First-principles data

When Rb₃KSn₂I₁₂ (P1) is calculated with r2SCAN, the D_calc is 4.300 g/cm³, the mean NN distance is 3.067 Å, the lattice constant a is 8.140 Å, the b lattice parameter is 8.326 Å, the unit-cell parameter c is 11.71 Å and the mean bond length at the K site for 8-fold coordination is 3.786 Å. When neutral interstitial H (Hᵢ) in BaY₂O₄ (Cmcm) (28-atom cell, from the pure elements) is calculated with PBEsol, the formation enthalpy is 2.09 eV. When an atomically thin sheet of MoReS₃Te (Pmn2₁) (1 layer) is calculated with r2SCAN+D3(BJ) (remark: doubtful: the differences between the cells may be largely numerical noise or rounding), the DOS near EF (about ±0.2 eV) is 0.624 states/eV per atom. When the (0001) surface of Rh₂Pt (P3̄m1) (13.2 Å film) is calculated with r2SCAN, the DOS near EF (about ±0.2 eV) is 1.668 states/eV per atom. We ran PBEsol on a C-on-S substitution (C_S) (site 4 of 5) in ZnS (Cm) (1 in 20) and found that its energy of substitution is 6.04 eV. We ran HISS+SOC on the (101) surface of HfTaGe (P4/nmm) (10.2 Å film) and found that its DOS near EF (about ±0.2 eV) is 0.591 states/eV per atom. When Ge₂Si₃ (C2/c) is calculated with HSE06, the calculated bandgap energy is 1.11 eV. We ran OFR2 on a neutral Zr-on-Mg antisite in MgZrAuAg (F-43m) (32-atom cell) and found that its DOS near EF (about ±0.4 eV) is 0.595 states/eV per atom. We ran PET-OMat-S (machine-learned potential) on YS₂ (C2/m) and found that its isotropic shear modulus μ (Hill approximation) is 28.83 GPa, its Young's modulus (Voigt–Reuss–Hill average) is 75.91 GPa, its isotropic Poisson ratio (VRH) is 0.317, its polycrystalline longitudinal elastic wave velocity vl is 5.409 km/s, its isotropic aggregate VS is 2.802 km/s and its Debye temperature from elastic constants is 328.0 K. We ran PET-OMat-S (machine-learned potential) on the (101) surface of LaCo₂As₂ (I4/mmm) (11.2 Å film) and found that its surface energy σ is 0.92 J/m^2. When a neutral Al vacancy in BaAlBO3F2 (P63/m) (48-atom cell) is calculated with r2SCAN+rVV10, the calculated maximum bandgap in the neighbourhood of the Fermi energy is 5.717 eV and the calculated energy separation between the highest filled and lowest empty states is 0.875 eV. As measured, undoped BaAlBO3F2 (P-62c) has an optical gap of 7.52 eV (UV absorption edge). When the (100) surface of Ta₄Co₅ (I4/mmm) (12.0 Å film) is calculated with r2SCAN, the workfunction is 3.96 eV. We ran PBEsol on a Sn-on-Zr substitution (Sn_Zr) (site 1 of 4) in HfZr₄TiN₆ (P3m1) (1 in 16) and found that its DOS near EF (about ±0.4 eV) is 0.353 states/eV per atom. We ran HSE12s on YCd7Se8 (Fmm2) (close pair) and found that its DOS near EF (about ±0.4 eV) is 0.137 states/eV per atom. When a Lu-on-Mo substitution (Lu_Mo) in tetragonal BaMoO₄ (1 in 4) is calculated with optB88-vdW (remark: doubtful: it includes the strain energy of another functional's geometry), the energy of substitution is 4.97 eV. When Ge₄Bi₃SbS₄Te₆ (Cm) is calculated with r2SCAN+rVV10 (remark: doubtful), the CBM effective mass is 0.25 m0. We ran r2SCAN on a Zn-on-Cu substitution (Zn_Cu) (4-fold site) in Ca₂MgCu₃As₄ (P4̄m2) (1 in 12) and found that its DOS near EF (about ±0.4 eV) is 0.119 states/eV per atom. We ran HSE06 on Zr₂PdAl (P4/mmm) (remark: doubtful) and found that its avg. Fermi velocity vF is 4.504 10⁵ m/s. When Ca₂MgAg₄Al₃ (P4̄m2) is calculated with AM05, the DOS near EF (about ±0.4 eV) is 0.503 states/eV per atom. We ran SevenNet-0 (machine-learned potential) on CaAg2Ga2 (P4/nmm) and found that its cell volume per atom is 21.3 Å³/atom. We ran PBEsol on the (100) surface of Ni2AgSn (Ama2) (4.4 Å film) and found that its workfunction is 4.60 eV. When MgSnSi2O6 (C2/c) is calculated with PBEsol, the formation energy from the elements is -2.48 eV atom⁻¹. We ran AM05 on ZrWSi (Fmmm) and found that its DOS near EF (about ±0.4 eV) is 0.470 states/eV per atom. We ran PBEsol on the (101) surface of SrNi₂Si₂ (I4/mmm) (7.5 Å film) and found that its DOS near EF (about ±0.2 eV) is 0.571 states/eV per atom. We ran WC on the (010) surface of In₄AlP₂Sb₃ (Imm2) (8.8 Å film) and found that its calculated Eg (direct) is 0.428 eV. When the (110) surface of Hf₂NbGe (P4/mmm) (9.8 Å film) is calculated with vdW-DF3-opt2, the workfunction is 4.53 eV. When PtPb₂ (I4/mcm) is calculated with r2SCAN+SOC, the DOS near EF (about ±0.2 eV) is 0.523 states/eV per atom. We ran r2SCAN on Cr2Rh3Pt4 (C2/m) (remark: not the ground state; doubtful) and found that its cell volume per atom is 14.4 Å³/atom. We ran r2SCAN on a Cu-on-Ag substitution (Cu_Ag) in Ba₄Rh₂Ag (I4̄2d) (1 in 4) and found that its lattice constant a is 9.816 Å, its unit-cell parameter c is 9.481 Å, its mean distance between the dopant and its 8 nearest neighbours is 3.420 Å and its per-atom volume change ΔV/V0 is -0.770 %. We ran TASK on the (010) surface of Zn₂SnSiN₄ (Pmn2₁) (11.2 Å film) and found that its valence band maximum below the vacuum level is 5.07 eV. We ran rev-vdW-DF2 on the (100) surface of Ga₄AlPSb₄ (Imm2) (4.2 Å film) and found that its calculated bandgap energy is 0.48 eV. We ran HSE06 on La₂AsSb (P4/mmm) and found that its calculated bandgap energy is 0.00 eV.